DFT results

| crystal | symmetry | method | heat of formation [eV/atom] | measured |
|---|---|---|---|---|
| Hf<sub>2</sub>NO<sub>5</sub>Ta | No. 14 | r²SCAN | -3.23 | - |
| Mg<sub>2</sub>N<sub>3</sub>Pa | No. 12 | r²SCAN | -1.38 | - |
| Ag<sub>3</sub>As<sub>3</sub>I<sub>2</sub>Sr<sub>4</sub> | No. 160 | GGA-PBEsol | -1.02 | - |
| rock-salt yttrium monoxide | - | r²SCAN | -2.99 | - |
| Co<sub>3</sub>IO<sub>12</sub>Sr<sub>4</sub> | No. 148 | r²SCAN+U | -1.93 | - |
| Fe<sub>14</sub>Ge<sub>10</sub>Ni<sub>5</sub> | No. 38 | r²SCAN | -0.04 | - |
| Sr6O5(O2) | P4/nmm | r²SCAN | -2.76 | - |
| Ba<sub>6</sub>Cu<sub>3</sub>La<sub>2</sub>N<sub>6</sub>O<sub>6</sub>Sr<sub>4</sub> | No. 69 | GGA-PBEsol | -1.56 | - |
| orthorhombic AlO<sub>3</sub>Tm | - | r²SCAN | -3.70 | - |
| Ra2OsO6 | Fm-3m | r²SCAN | -2.04 | - |
| β-vanadium pentoxide | - | r²SCAN+D4 | -2.49 | V2O5 (Pmmn): formation enthalpy -1600 kJ/mol, or -2.37 eV/atom (298 K) |
| MoPt<sub>3</sub> | No. 139 | r²SCAN | -0.28 | - |
| CuGaMo<sub>2</sub>Zn<sub>2</sub> | No. 12 | r²SCAN | -0.06 | - |
| Bi<sub>6</sub>Ca<sub>4</sub>O<sub>13</sub> | No. 38 | r²SCAN | -1.99 | - |
| AlNO<sub>6</sub>Si<sub>2</sub>Sr<sub>2</sub> | No. 113 | r²SCAN+rVV10 | -3.08 | - |
| TlPbCdIn5(OH)16F8 | P-1 | HSE06+D3 | -1.48 | - |
| Hf<sub>2</sub>IrZn | No. 225 | r²SCAN | -0.57 | - |
| CoCsP<sub>2</sub>Se<sub>2</sub>Zr<sub>3</sub> | No. 156 | r²SCAN | -1.42 | - |
| GaSiAsSe | P-6m2 | HSE06+D3 | -0.36 | - |
| SiSe<sub>2</sub> (silicon diselenide) | No. 15 | HSE06+D3 | -0.47 | SiSe2 (Ibam): formation enthalpy -180 kJ/mol (298 K, thermochemical tables) |
| Ag<sub>8</sub>BiCs<sub>20</sub>Li<sub>2</sub>Ta<sub>9</sub>Te<sub>40</sub> | No. 22 | r²SCAN+rVV10 | -0.81 | - |
| Cs<sub>2</sub>HfCl<sub>6</sub> (cesium hafnium chloride) | No. 225 | HSE06+D3 | -2.32 | - |
| Hf<sub>3</sub>N<sub>4</sub> (hafnium(IV) nitride) | No. 176 | r²SCAN | -1.75 | - |
| Ni3Nb7O20 | P-1 | r²SCAN | -2.53 | - |